Computed values

orthorhombic BiBa$_4$Cl$_5$ (space group No. 71) by HSE06 hybrid DFT -> calculated band gap 1.76 eV
rhombohedral ordered Cd$_{0.5}$Zn$_{0.5}$SnO$_3$ (space group No. 146) by DFT (PBEsol) (remark: without LO-TO splitting) -> highest zone-center phonon 602 cm-1
orthorhombic ordered Cs$_{0.5}$Rb$_{0.5}$K$_{0.75}$Na$_{0.25}$S (space group No. 42) by TASK (remark: doubtful) -> hole mass (harmonic mean over directions) 2.544 m_e
monoclinic In$_2$Sb (space group No. 12) by r2SCAN meta-GGA -> volume 27.7 Å³/atom
In4Al2NAs5 (space group Pm) by r2SCAN meta-GGA -> highest zone-centre vibration of the computed cell 486.1 cm⁻¹
tetragonal Zn$_2$SiO$_4$ (space group No. 122) by HSE06 hybrid DFT -> volume 11.4 Å³/atom [expt.: Zn2SiO4 (R-3): volume = 12.42 Å³/atom (diffraction)]
rhombohedral MgSnSbBi (space group No. 160) by HSE06 hybrid DFT (remark: doubtful: it includes the strain energy of another functional's geometry) -> formation energy -0.05 eV/atom
trigonal AuAl (space group No. 164), 2 + 2 superlattice by SCAN+rVV10 -> density of states within about 0.4 eV of the Fermi level 0.329 states/eV per atom